ordered Mg0.4Zn0.6S (I-4m2, no. 119)
functional: r2SCAN
CBM effective mass: 0.23 m₀

Ba1 Ni1 O2 (Cmcm, no. 63), +1.6% equibiaxial strain in (100)
functional: PBEsol
cell volume per atom: 15.6 Å³/atom
observed: unstrained Ba1 Ni1 O2 (Cmcm): volume = 15.58 Å³/atom (diffraction)

ordered Ga0.4Al0.6As0.2Sb0.8 (Cm, no. 8)
functional: sX-LDA
calculated electronic band gap: 0.80 eV

2H-zinc selenide, +1.5% axial strain in the [11-20] direction
functional: LDA
directionally averaged hole effective mass (harmonic mean): 0.253 m₀
E(ε) − E(0): 1.264 meV atom⁻¹
tension-positive uniaxial stress: 1.230 GPa
observed: unstrained ZnSe (zincblende, F-43m): hole mass = 0.6 m_e